formula; symmetry; measured; theory; cell volume per atom [Å3/atom]
Pb₃ZnTe₄; C2/m, no. 12; -; r2SCAN meta-GGA; 32
HfRu₂Si; Fm-3m, no. 225; -; DFT (PBEsol); 14
Mg₂PN₃; Cmc2₁, no. 36; volume = 10.87 Å³/atom (diffraction); MACE-MPA-0 (machine-learned potential); 11
La4Ga4SeS; C2/m; -; SevenNet-l3i5 (machine-learned potential); 26